Crystal & Space group & System & Functional & Remark & Result & experiment \\
\hline
AlH$_{3}$ & No. 167 & -2% uniaxial strain along [0001] & HSE06@PBE & - & calculated band gap 3.37 eV & unstrained AlH3 (R-3c): optical gap 3.72 eV (powder, UV-vis diffuse reflectance absorption edge) \\
O$_{2}$SnZn & No. 6 & - & MACE-MPA-0 (machine-learned potential) & - & energy of formation -1.33 eV/atom & - \\
ordered Sc$_{0.8}$In$_{0.2}$N & No. 139 & - & GGA-PBEsol & - & energy of formation -1.62 eV/atom & - \\
Co$_{8}$Mo$_{2}$NiTa & No. 25 & - & GGA-PBEsol & doubtful: it includes the strain energy of another functional's geometry & energy of formation -0.12 eV/atom & - \\
PbSe & No. 225 & on the lattice of PbS & GGA-PBEsol & without LO-TO splitting & top optical phonon 93 cm-1 & unstrained PbSe (Fm-3m): zone-centre TO phonon 44 cm⁻¹ (300 K) \\
ordered LaScSn$_{0.5}$Si$_{0.5}$ & No. 107 & +1% biaxial strain in the (001) plane & RPBE+SOC & - & density of states within about 0.2 eV of the Fermi level 1.362 states/eV per atom & - \\
AlBP2 & Cmm2 & - & vdW-DF & - & volume 22.6 Å³/atom & - \\
B$_{3}$N$_{2}$P & No. 44 & - & r²SCAN & doubtful & hole mass (harmonic mean over directions) 0.354 m_e & - \\
WMo3N4 & P63mc & at 5 GPa & r2SCAN+SOC & - & calculated band gap 0.00 eV & - \\
InGa5As6 & P3m1 & -1% uniaxial strain along [0001] & GFN1-xTB (tight binding) & without LO-TO splitting & top optical phonon 260 cm-1 & - \\
Sn2Si5Ge7 & Imm2 & Imm2 order with 43% unlike pairs & r²SCAN & - & energy relative to the Imm2 order with 29% unlike pairs 0.962 meV/atom & - \\
Ca3Al2N4 & C2/c & +1% uniaxial strain along [001] & HSE06@PBE & - & calculated smallest direct gap 4.040 eV & - \\
N$_{2}$SiZn & No. 156 & - & PET-MAD-S 1.6 (machine-learned potential) & without LO-TO splitting & top optical phonon 1020 cm-1 & - \\
Al$_{2}$S$_{3}$ & No. 9 & on the lattice of Al2Se3 & GGA-PBEsol & - & hole mass (harmonic mean over directions) 1.875 m_e & - \\
BaCuO$_{3}$Sr & No. 44 & - & GGA-PBE & - & density of states within about 0.2 eV of the Fermi level 0.112 states/eV per atom & - \\
Ga$_{2}$N$_{5}$Sc$_{2}$Y & No. 44 & -1.6% uniaxial strain along [001] & r²SCAN & - & mean electron mass 0.36 m_e & - \\
Ba2PbTi3O9 & P-3m1 & - & r2SCAN+rVV10 & - & hole mass (harmonic mean over directions) 0.818 m_e & - \\
GeMgN$_{2}$ & No. 156 & - & HSE & - & calculated band gap 1.45 eV & GeMgN2 (Pna21): band gap 4.28 eV (film, optical transmittance) \\
FeNi$_{6}$Pt & No. 225 & +2% biaxial strain in the (111) plane, other dimensions held & GGA-PBE & - & mean distance to the nearest neighbour 2.566 Å; shortest distance from Pt to its first shell of neighbours 2.566 Å; longest distance from Pt to its first shell of neighbours 2.600 Å & - \\
Pb2GeSiO8 & C2/m & - & HSE06@PBE & doubtful: the step to a band edge, which was taken from another method's bands, may not hold here & calculated band gap 0.16 eV & - \\
2H β-GaSe & - & - & HSE & - & calculated band gap 1.71 eV & band gap 2.0 eV \\
CrIrO$_{6}$Sr$_{3}$ & No. 167 & - & PBE+U & - & largest spin moment on one atom 3.000 μB & - \\
WMoS2Se2 & Pm & - & LDA & doubtful & mean electron mass 0.56 m_e & - \\
NaNbO$_{3}$ & No. 38 & - & GW (G0W0 from PBE) & - & calculated band gap 3.42 eV & NaNbO3 (Pbcm): band gap 3.28 eV (approximate) \\
Ruddlesden-Popper O$_{4}$Sr$_{2}$Zr & No. 139 & +1% uniaxial strain along [110] & SevenNet-l3i5 (machine-learned potential) & - & volume 16.1 Å³/atom & - \\
CCrNNb & No. 156 & +2% biaxial strain in the (11-20) plane & r²SCAN & - & calculated band gap 0.00 eV & - \\
4H-Au & No. 194 & - & GGA-PBEsol & - & elastic constant C13 142.3 GPa; elastic constant C33 223.8 GPa; elastic constant C44 19.71 GPa & - \\
Au$_{2}$BiO$_{4}$Sc & No. 164 & - & AM05 & - & volume 15.9 Å³/atom & - \\
C$_{4}$Ti$_{5}$W$_{3}$ & No. 160 & +1% biaxial strain in the (0001) plane & vdW-DF-cx & - & density of states within about 0.4 eV of the Fermi level 0.668 states/eV per atom & - \\
MnMoO$_{4}$ & No. 65 & - & r²SCAN & doubtful: it includes the strain energy of another functional's geometry & energy of formation -2.11 eV/atom & MnMoO4 (C2/m): formation enthalpy -290.7 kcal/mol, or -2.101 eV/atom (298 K) \\
Al & No. 225 & at 6 GPa & r2SCAN+D4 & - & volume 14.8 Å³/atom & Al (Fm-3m) at ambient pressure: volume 16.41 Å³/atom (diffraction) \\
hexagonal GaInO$_{3}$ & - & - & SevenNet-l3i5 (machine-learned potential) & - & volume 12.0 Å³/atom & volume 11.42 Å³/atom (diffraction) \\